Simulation summary

Calculations on beta-GaSe (P6<sub>3</sub>/mmc) with HSE06@PBE yield a theoretical band gap of 1.55 eV. Measurements on it find a band gap of 2.0 eV.
With HSEsol, we obtain for Ga<sub>2</sub>Al<sub>2</sub>As<sub>3</sub>Bi (Pm) (remark: doubtful: the step to a band edge, which was taken from another method's bands, may not hold here) a theoretical band gap of 0.00 eV.
Calculations on Ca<sub>4</sub>GeN<sub>4</sub> (P2<sub>1</sub>/c) (+3% biaxial strain in the (010) plane) with r2SCAN yield a theoretical band gap of 1.74 eV.
With HSE06, we obtain for tausonite (TiSrO<sub>3</sub>) (+2% biaxial strain in the (001) plane) a theoretical band gap of 3.16 eV. In the lab, unstrained TiSrO3 (Pm-3m) shows a band gap of 3.2 eV (298 K).
Calculations on CoZnSiO4 (Imma) (+1% biaxial strain in the (100) plane) with PBEsol yield a theoretical band gap of 0.54 eV.
With PBEsol+D3(BJ), we obtain for zinc-blende GaAs (F-43m) (on the lattice of AlAs) a theoretical band gap of 0.61 eV. In experiments on unstrained GaAs (sphalerite, F-43m), the band gap is 1.43 eV (at Γ).
Calculations on Li2ZrMoO6 (R3) (at 5 GPa) with PBEsol yield a theoretical band gap of 2.57 eV.
With r2SCAN+rVV10, we obtain for AlNi<sub>4</sub>Si (P-6m2) a theoretical band gap of 0.00 eV.
Calculations on InLiO<sub>2</sub> (R-3m) (+1.5% uniaxial strain along [0001], other dimensions held) with PBE yield a theoretical band gap of 2.42 eV. In experiments on InLiO2 (I41/amd), the optical gap is 4.0 eV (from a Tauc plot, at an unstated temperature, by diffuse reflectance, on a powder).
With revTPSS, we obtain for PbSnBa<sub>2</sub>O<sub>6</sub> (P4/mmm) (at 12 GPa) (remark: doubtful: the gap is so narrow that the bands may be crossed or inverted) a theoretical band gap of 0.10 eV.
With mBJ, we obtain for Pb<sub>2</sub>O<sub>3</sub> (P2<sub>1</sub>/c) (+3.6% uniaxial strain along [100]) a theoretical band gap of 1.54 eV.
Calculations on SnBr<sub>2</sub> (Pnma) (-2.4% biaxial strain in the (001) plane) with HSE06@PBE yield a theoretical band gap of 3.01 eV. In experiments on unstrained SnBr2 (Pnma), the band gap is 3.4 eV.
With PBE, we obtain for Co<sub>2</sub>Ir (C2/c) (-2.25% biaxial strain in the (001) plane) a theoretical band gap of 0.00 eV.
Calculations on GaS (P-6m2) (+3% biaxial strain in the (0001) plane, other dimensions held) with r2SCAN+D3(BJ) yield a theoretical band gap of 1.55 eV. Experimentally, unstrained GaS (β) has a band gap of 2.5 eV (indirect).
Calculations on NbWGe2Si2 (Cm) (-1% biaxial strain in the (001) plane) with revPBE yield a theoretical band gap of 0.00 eV.
With LDA, we obtain for Cd<sub>2</sub>SeTe (Pmn2<sub>1</sub>) (+6.75% shear strain between [001] and [100]) (remark: doubtful: the gap is so narrow that the bands may be crossed or inverted) a theoretical band gap of 0.12 eV.